Simulation summary

| formula | space group | method | DFT-PBE0 energy gap Eg [eV] | experiment |
|---|---|---|---|---|
| NaBaI3 | Pnma, No. 62 | PBE0 | 5.52 | - |
| double perovskite La2MgGeO6 | - | PBE0 | 6.75 | - |
| ZnPt(CN)4 | Cccm | PBE0 | 4.49 | - |
| BaSiN2 | Cmce, No. 64 | PBE0 | 4.84 | band gap = 4.1 eV (powder, diffuse reflectance) |
| NaLiO2 | P63/mmc | PBE0 | 4.47 | - |